RPBE gives wurtzite GaN (P63mc) an average volume per atom of 12.2 Å3/atom. Experiment gives GaN (P63mc) a volume of 11.52 Å³/atom (diffraction). PW91 predicts that ZrCuPb intermetallic (P63/mmc, #194) ((0001) in-plane biaxial strain of +1.2%) has an average volume per atom of 20.3 Å3/atom. PBE gives the calcium zinc copper oxide Ca3ZnCu2O6 (P2/m, #10) a formation energy per atom of -1.84 eV per atom. HSE06 predicts that Ge2SnSiO8 (Pmmm) has a calculated electronic band gap of 3.46 eV. r²SCAN predicts that 2H-tungsten diselenide (P63/mmc, #194) (remark: doubtful: it includes the strain energy of another functional's geometry) has a formation energy per atom of -0.62 eV per atom. Experimentally, it has a formation enthalpy of -185.3 kJ/mol (298 K). LDA predicts that wurtzite cadmium selenide (external pressure of 4 GPa) has a hole eff. mass (directional harmonic avg.) of 0.150 m₀. In experiments on CdSe (P63mc) at ambient pressure, the hole mass is 0.6 m_e (density-of-states). PBEsol gives the zirconium tungsten nitride ZrW3N4 (C2/m, #12) a frequency of the lowest Γ-point optical mode (negative values denote imaginary frequencies) of -67.66 cm-1. PBE+D3(BJ) predicts that a sheet of SnBrI (on the lattice of PbBrI) has an electron effective mass of 0.30 m₀. CHGNet 0.3.0+D3(BJ) (machine-learned potential) predicts that half-Heusler ScAuSn (F-43m, #216) (uniaxial strain ∥ [001]: +1.5%) has a frequency of the lowest Γ-point optical mode (negative values denote imaginary frequencies) of 98.33 cm-1. HSE03 gives In5AlP5As (P3m1, #156) (uniaxial strain ∥ [1-100]: +1.6%) a calculated direct band gap of 1.061 eV. PW91 predicts that Na4TiP2O9 (Cmme, #67) (uniaxial strain ∥ [001]: +2%) has a calculated direct band gap of 2.917 eV. PBEsol gives Y3NiAlS7 (P63) (no spin) (remark: doubtful: it includes the strain energy of another functional's geometry) a total energy relative to the FM-initialised calculation of 103.2 meV per Ni atom. PBEsol gives the lanthanum iron cobalt oxide La2FeCoO6 (P-1, #2) a maximum local spin moment of 3.542 μB. LDA gives CdCuGa4O8 (F-43m) a magnetic moment of 0.07 Bohr magnetons per atom. r2SCAN+D3(BJ) predicts that Hf2CS2 (I4/mmm) has a cell length a of 4.323 Å, a unit-cell edge length c of 10.86 Å, a mass density of 7.086 g/cm^3 and a ⟨d_NN⟩ of 2.365 Å. PBEsol predicts that Ni2AuAg (Pmm2) has a magnetic moment of 0.16 Bohr magnetons per atom. r2SCAN+D3(BJ) predicts that In2Cu intermetallic (Fm-3m, #225) (uniaxial strain ∥ [001]: +1.6%) has a DOS near E_F (about ±0.2 eV) of 0.323 states/eV per atom and a mean magnitude of the group velocity on the Fermi surface of 13.10 10⁵ m/s. PBE gives the barium nickel phosphide BaNi2P2 (I4/mmm, #139) ((001) in-plane biaxial strain of -2%) a calculated electronic band gap of 0.00 eV. In the lab, unstrained BaNi2P2 (I4/mmm) shows a band gap of 0 eV (a metal, no gap). PBE gives HoFeGa intermetallic (Pnma, #62) a cell length a of 7.102 Å, a unit-cell edge length b of 4.318 Å and a unit-cell edge length c of 7.204 Å. PBEsol gives potassium stannate (Pnma, #62) ((100) in-plane biaxial strain of +4.5%) an average volume per atom of 18.6 Å3/atom. Experimentally, unstrained K2SnO3 (Pnma) has a volume of 17.66 Å³/atom (diffraction). PBE+U predicts that the sodium cobalt oxide Na6Co2O5 (P42/mnm, #136) has a formation energy per atom of -1.46 eV per atom. r2SCAN+rVV10 predicts that Pb3SeO6 (Cmcm, #63) (external pressure of 6 GPa) has a cell length a of 10.27 Å, a unit-cell edge length b of 11.13 Å, a unit-cell edge length c of 5.733 Å, a mass density of 8.072 g/cm^3, a ⟨d_NN⟩ of 1.945 Å and a shortest Se–neighbor distance in the first coordination shell of 1.635 Å. PBEsol predicts that the scandium lead bismuth sulfide ScPb2BiS6 (Fm-3m, #225) has a formation energy per atom of -0.33 eV per atom. LDA predicts that the calcium cadmium fluoride CaCdF4 (P4/mmm, #123) ((100) in-plane biaxial strain of -0.8%) has a hole eff. mass (directional harmonic avg.) of 1.917 m₀, an energy relative to the unstrained structure of 0.851 meV/atom and an average in-plane stress (σ_xx + σ_yy)/2 (tensile > 0) of -1.341 GPa.